First-principles data

formula  space group  system  method  remark  highest phonon wavenumber at q = 0 (without LO–TO splitting) [cm⁻¹]  experiment
Si5Sn  I-4m2  uniaxial [110] strain of +1.2%  r2SCAN meta-GGA  without LO-TO splitting  480  -
MgCuP  F-43m  -  DFT (PBEsol)  without LO-TO splitting  336  -
InY2Zn  P4/mmm  ε = +2.4% along [001], all other strain components zero  MACE-MPA-0 (machine-learned potential)  without LO-TO splitting  127  -
bromellite (BeO)  -  (10-10) plane strained biaxially by +1%  r2SCAN meta-GGA  without LO-TO splitting  887  unstrained BeO (bromellite, P63mc): highest zone-centre phonon = 1097 cm⁻¹ (Raman)
CdHgRb2Sb2  P-6m2  -  PET-MAD-S 1.6 (machine-learned potential)  without LO-TO splitting  161  -
FeGaSi  F-43m  on the lattice of FeGaGe  DFT (PBEsol)  without LO-TO splitting  252  -
RaPtBr6  R-3m  -  DFT (PBEsol)  without LO-TO splitting  219  -
SrHfP2O8  C2/m  -  r2SCAN meta-GGA  without LO-TO splitting  1210  -
CSi3  P-6m2  (0001) plane strained biaxially by +2.25%, remaining dimensions unchanged  r2SCAN meta-GGA  without LO-TO splitting  740  -
CCuLa2Ru  P4/mmm  -  SevenNet-0 (machine-learned potential)  without LO-TO splitting  670  -
TaNbGe  Fmmm  on the lattice of TaNbSi  SevenNet-l3i5 (machine-learned potential)  without LO-TO splitting  318  -
rock-salt CTa  Fm-3m  (110) plane strained biaxially by -1.5%, remaining dimensions unchanged  DFT (PBEsol)  without LO-TO splitting  613  -
F6SnSr  P312  -  r2SCAN meta-GGA  without LO-TO splitting  589  -
wurtzite AsB  -  (10-10) plane strained biaxially by -0.5%  r2SCAN meta-GGA  without LO-TO splitting  720  unstrained AsB (zinc blende, F-43m): highest zone-centre phonon = 697.7 cm⁻¹ (single crystal, Raman spectroscopy)
HfN2Zr2  Immm  -  PET-MAD-S 1.6 (machine-learned potential)  without LO-TO splitting  520  -
BaZnNiGa  R3m  -  MACE-MPA-0 (machine-learned potential)  without LO-TO splitting  205  -
Ti3Ta2NbV3Ru3  Cmm2  -  DFT (PBEsol)  without LO-TO splitting  317  -
AlGa2InO6  R-3  (0001) plane strained biaxially by +1.5%, remaining dimensions unchanged  DFT (PBEsol)  without LO-TO splitting  644  -
Ba2CuIr  Amm2  -  r2SCAN meta-GGA  without LO-TO splitting  223  -
cubic GaSb  -  sheared by +2.4% between the [001] and [110] axes  DFT (PBEsol)  without LO-TO splitting  222  unstrained GaSb (zinc blende, F-43m): highest zone-centre phonon = 225.6 cm⁻¹ (Raman scattering)
hcp Co  P63/mmc  +2% uniaxial strain along [1-100], other dimensions held  EAM (force field)  without LO-TO splitting  349  -
CoN  F-43m  uniaxial [110] strain of -4.5%  DFT (PBEsol)  without LO-TO splitting  656  -
Al2C4Mo3W3  P3m1  -  DFT (PBEsol)  without LO-TO splitting  667  -
Ca2MgRh2  Immm  -  SevenNet-0 (machine-learned potential)  doubtful: it relaxed to a cell whose proportions differ from the given one's by over 8%; without LO-TO splitting  299  -
CsK2TlCl4  P2/m  -  r2SCAN+D4  without LO-TO splitting  159  -
MgPSb3Si2Zn  P1  uniaxial [001] strain of +0.8%  r2SCAN meta-GGA  without LO-TO splitting  422  -
chalcopyrite CdP2Sn  -  sheared by +6.75% between the [001] and [100] axes  r2SCAN meta-GGA  without LO-TO splitting  347  -
Se2Ti  P63mc  (0001) plane strained biaxially by +1.6%, remaining dimensions unchanged  r2SCAN+D3(BJ)  without LO-TO splitting  306  -
HfNi6Ti  Cmmm  -  r2SCAN meta-GGA  without LO-TO splitting  256  -
Al2LaMg6  P4/mmm  -  DFT (PBEsol)  without LO-TO splitting  368  -
Mg7Zn  Fm-3m  -  DFT-LDA  without LO-TO splitting  299  -
CO2  R-3c  at a pressure of 3 GPa  HSE06+D3(BJ)  without LO-TO splitting  2464  CO2 (alpha-CO2 (cubic), Pa-3): highest zone-centre phonon = 2344 cm⁻¹ (film, 65 K, infrared transmission spectroscopy)